Formula & Space group & System & Theory & Calculated VBM–CBM gap [eV] & expt. \\
\hline
InGa2AlO6 & R3 & +1% biaxial strain in the (0001) plane, other dimensions held & DFT-PBE & 2.23 & - \\
GeSiO4 & Cmmm & on the lattice of HfSiO4 & HSE06@PBE & 2.46 & - \\
ordered Sn1.5Ge0.5SiN4 & Pm & +3% (001) biaxial strain & HSE06@PBE & 2.45 & - \\
Ba3In2O6 & I4/mmm & - & hybrid DFT (HSE06) & 2.29 & band gap 2.8 eV (tetragonal, powder) \\
HfSn3O8 & Pmm2 & - & HSE06@PBE & 2.86 & - \\
ordered KCl0.5Br0.5 & Cm & - & HSE06@PBE & 5.76 & - \\
V2BiTaLi4O12 & R3 & under biaxial strain of +2.4% in the (0001) plane, other dimensions fixed & DFT-PBEsol & 1.39 & - \\
SnTiPb2O6 & P4/mmm & same cell size and shape as Ba2TiSnO6 & PBE0 & 3.78 & - \\
PbO & - & sheet & DFT-PBEsol & 2.65 & - \\
GaKCl2Br2 & C2/m & same cell size and shape as TlGaCl2Br2 & HSE06@PBE & 2.75 & - \\
ordered Sn0.5Ge0.5S & Pmn21 & under 8 GPa & GW (G₀W₀@PBE) & 0.58 & - \\
SnZnTe2 & Cm & - & HSE03 & 0.00 & - \\
BN & Fmm2 & - & LDA (VWN) & 3.22 & BN (hexagonal, P63/mmc): band gap 5.8 eV (direct) \\
GaAuMg & P-62m & +1% (11-20) biaxial strain & DFT (r2SCAN) & 0.00 & - \\
AlB2N3 & Cm & - & mBJ & 3.68 & - \\
ordered Cd0.5Hg0.5Se0.5Te0.5 & P3m1 & under biaxial strain of -3% in the (0001) plane, other dimensions fixed & DFT-PBE & 0.00 & - \\